compound  space group  system  functional  remark  highest Γ-point phonon frequency [cm-1]  measured
α-quartz GeO$_{2}$  P3$_{2}$21  -  DFT (PBEsol)  without LO-TO splitting  902  highest zone-centre phonon = 960 cm⁻¹ (Raman)
Ca2PbZrO6  Fm-3m  -  MACE-MPA-0 (machine-learned potential)  without LO-TO splitting  795  -
ordered Mg$_{0.875}$Zn$_{0.125}$O  P2/m  ε$_{biax}$ = +3% in the (010) plane  DFT (PBE)  without LO-TO splitting  613  -
CdPbSSe  P6$_{3}$mc  uniaxial [0001] strain of -0.75%  DFT (PBE)  without LO-TO splitting  208  -
hcp Au  P6$_{3}$/mmc  ε$_{biax}$ = -1.6% in the (11-20) plane  EAM (force field)  without LO-TO splitting  139  -
AlGa$_{2}$As$_{3}$  Imm2  ε$_{biax}$ = -0.8% in the (001) plane  CHGNet 0.3.0 (machine-learned potential)  without LO-TO splitting  202  -
NiPdGeSi  Pmn2$_{1}$  -  PET-OMat-S (machine-learned potential)  without LO-TO splitting  399  -
HfSiGe$_{2}$  R3m  -  DFT (PBE)  without LO-TO splitting  331  -
Al$_{3}$Co  P4/mmm  -  PET-OMat-S (machine-learned potential)  without LO-TO splitting  414  -
WSeTe  P-6m2  -0.5% biaxial strain in the (0001) plane  rev-vdW-DF2  without LO-TO splitting  289  -
WZ InP  -  at a pressure of 1.5 GPa  DFT (PBE)  without LO-TO splitting  324  InP (zinc blende (B3), F-43m) at ambient pressure: highest zone-centre phonon = 306.9 cm⁻¹ (confocal micro-Raman)
MnCrSe$_{2}$  Imm2  -  MACE-MPA-0 (machine-learned potential)  without LO-TO splitting  191  -
MgAgAs-type NiLuSb  -  ε$_{biax}$ = +2.4% in the (111) plane  DFT (PBEsol)  without LO-TO splitting  201  -
PbZr$_{2}$O$_{3}$  P-6m2  -  MACE-MPA-0 (machine-learned potential)  doubtful: it relaxed to a cell whose proportions differ from the given one's by over 8%; without LO-TO splitting  437  -
MgHgS2  P-4m2  -  PET-MAD-S 1.6+D3(BJ) (machine-learned potential)  without LO-TO splitting  358  -
Sn$_{3}$Ge$_{2}$Si  Imm2  -  PET-OMat-S (machine-learned potential)  without LO-TO splitting  353  -
Pb7S4Se3  R3m  -  PET-OMat-S (machine-learned potential)  without LO-TO splitting  218  -
LaBiAl2O6  P4/mmm  -  DFT (PBE)  without LO-TO splitting  669  -
HfMoO5  C2/m  -0.8% uniaxial strain along [100]  DFT (PBEsol)  without LO-TO splitting  953  -
VAl  P-6m2  -  DFT (PBEsol)  without LO-TO splitting  367  -
rhombohedral GeTe  -  +1.6% biaxial strain parallel to (11-20), zero out-of-plane strain  DFT (PBEsol)  without LO-TO splitting  129  unstrained GeTe (rhombohedral ferroelectric, R3m): highest zone-centre phonon = 127 cm⁻¹ (Raman scattering)
AlGaO$_{3}$  R3c  -  SevenNet-l3i5 (machine-learned potential)  without LO-TO splitting  684  -
GeBiSbTe4  -  atomically thin sheet  r2SCAN meta-GGA  without LO-TO splitting  172  -
Sc2Hf3C4O  R3m  -  MACE-MPA-0 (machine-learned potential)  without LO-TO splitting  645  -